DFT results

Compound & Symmetry & Case & Method & Volume [Å^3/atom] & observed \\
\hline
Mg2AsCl & R3m & - & GGA-PBE & 27.4 & - \\
Li4AgF5 & R-3m & +2% biaxial strain in the (0001) plane & PET-MAD-S 1.6 (machine-learned potential) & 9.5 & - \\
YNi$_{2}$P$_{2}$ & I4/mmm, no. 139 & - & GGA-PBEsol & 13.6 & - \\
ordered W$_{0.25}$Mo$_{0.75}$Se$_{2}$ & P-6m2, no. 187 & -1% axial strain in the [1-100] direction & rev-vdW-DF2 & 20.8 & - \\
HfZr$_{2}$N$_{3}$ & C2/m, no. 12 & - & GGA-PBEsol & 11.7 & - \\
Cs2S3 & Cmc21 & - & SevenNet-l3i5+D3(BJ) (machine-learned potential) & 34.0 & volume 34.21 Å³/atom (diffraction) \\
AlB5P6 & P-62m & at 2 GPa & PBE+D3(BJ) & 15.5 & - \\
ordered ZnS$_{0.5}$Se$_{0.5}$ & R3m, no. 160 & - & GGA-PBEsol & 20.7 & - \\